monoclinic Tm(OH)$_2$Cl (P2$_1$/m, no. 11) | hybrid DFT (HSE06) (remark: 4f levels left out) | calculated layer band gap: 5.78 eV
cinnabar-type mercuric telluride | r2SCAN+rVV10 | volume: 31 Å³/atom; vs lab value: HgTe (F-43m): volume = 33.85 Å³/atom (diffraction)